Computed values

tetragonal MgPd5Al4 in P4/mmm, No. 123 was studied in SevenNet-0 (machine-learned potential), where its V/N equals 15 Å³ per atom.
Within PET-OMat-S (machine-learned potential), orthorhombic MnFe2CoNi in Fmm2, No. 42 is found to have a V/N of 11 Å³ per atom.
cubic NbFe3Te4 in P-43m, No. 215 was studied in DFT (r2SCAN), where its V/N equals 27 Å³ per atom.
Cs2UI6 in P-3m1 was studied in DFT (r2SCAN), where its V/N equals 48 Å³ per atom.
rhombohedral SrPdSb2O6 in R3, No. 146 was studied in MACE-MPA-0 (machine-learned potential), where its V/N equals 16 Å³ per atom.
orthorhombic IrCo2RuSi4 in Pmmm, No. 47 (at p = 15 GPa) was studied in DFT (r2SCAN), where its V/N equals 11 Å³ per atom.
tetragonal Rb2VBr5 in I4mm, No. 107 (-1.6% uniaxial deformation along [001]) was studied in DFT (PBEsol), where its V/N equals 35 Å³ per atom.
Within DFT (r2SCAN), V3Ta4 in R-3 is found to have a V/N of 16 Å³ per atom.
monoclinic BeZn2Te2Se in Cm, No. 8 was studied in PET-MAD-S 1.6 (machine-learned potential), where its V/N equals 25 Å³ per atom.
Within DFT (PBEsol), orthorhombic Ta4WCr3N4 in Amm2, No. 38 is found to have a V/N of 11 Å³ per atom.
Within DFT (r2SCAN), MgCd2Te3 in Cc (+1% uniaxial strain along [010]) is found to have a V/N of 35 Å³ per atom.
Within rVV10, C2H8N4O3 in P21/c (at 1 GPa) is found to have a V/N of 8 Å³ per atom. In experiments on C2H8N4O3 (P21/c) at ambient pressure, the volume is 8.65 Å³/atom (293 K, diffraction).